DFT results

We ran PBEsol on K2O6BrCl (R3m, no. 160) (+1.2% uniaxial strain along [1-100]) and found that its average transverse strain is -0.420 %. When HfVAlC (P-3m1, no. 164) (P-3m1 order with 25% unlike pairs) is calculated with MACE-MPA-0 (machine-learned potential), the average volume per atom is 14.3 Å3/atom. We ran PBEsol on cubic ZrO2 (Fm-3m) and found that its lowest zone-centre optic mode frequency (negative when imaginary) is 247.4 cm-1. When LaSc2YO6 (R32, no. 155) is calculated with HSE06, the calculated Eg is 5.61 eV. We ran PET-MAD-S 1.6 (machine-learned potential) on SrVN2 (P4/nmm) (at 20 GPa) and found that its average volume per atom is 12.2 Å3/atom. When HfZrSnSe6 (P3m1, no. 156) is calculated with LAK, the electronic density of states near the Fermi level (within about 0.2 eV) is 0.330 states/eV per atom. We ran PBEsol on TiTa2Si6 (C222, no. 21) (+1.6% uniaxial strain along [100]) and found that its electronic density of states near the Fermi level (within about 0.2 eV) is 0.235 states/eV per atom, its total energy per atom referenced to zero strain is 3.947 meV/atom and its applied uniaxial stress (σ > 0 for tension) is 5.661 GPa. When Ba2ZrTiO6 (P4/mmm, no. 123) (+1% uniaxial strain along [001]) is calculated with r2SCAN+rVV10, the average volume per atom is 13.8 Å3/atom. We ran PBEsol on LuYO3 (P3m1, no. 156) (-1% biaxial strain in the (0001) plane) and found that its total energy per atom referenced to zero strain is 2.689 meV/atom and its mean in-plane stress σ∥ (positive = tensile) is -3.267 GPa. When W3Ag (P2/m, no. 10) (+1% biaxial strain in the (001) plane) is calculated with MACE-MPA-0 (machine-learned potential), the total energy per atom referenced to zero strain is 3.490 meV/atom and the mean in-plane stress σ∥ (positive = tensile) is 3.396 GPa. We ran PET-MAD-S 1.6 (machine-learned potential) on SiGe (P-6m2, no. 187) and found that its average volume per atom is 21.5 Å3/atom. When Rb3TiF7 (P4/mbm, no. 127) (-1% uniaxial strain along [100]) is calculated with PET-OMAD-S (machine-learned potential), the average volume per atom is 17.6 Å3/atom. Experiment gives unstrained Rb3TiF7 (P4/mbm) a volume of 18.28 Å³/atom (diffraction). When Ge2BiTaO6 (Amm2, no. 38) is calculated with MACE-MPA-0 (machine-learned potential), the formation energy from the elements is -1.82 eV/atom. We ran r2SCAN on L10 NiZn (remark: doubtful: it includes the strain energy of another functional's geometry) and found that its E − E(CsCl-type) is -13.52 meV/atom. We ran PET-MAD-S 1.6 (machine-learned potential) on Sn3S2Se (P-3m1, no. 164) and found that its bulk modulus B0 is 53 GPa. We ran PBEsol on zincblende ZnO (+3% uniaxial strain along [111], other dimensions held) and found that its lowest zone-centre optic mode frequency (negative when imaginary) is 362.2 cm-1.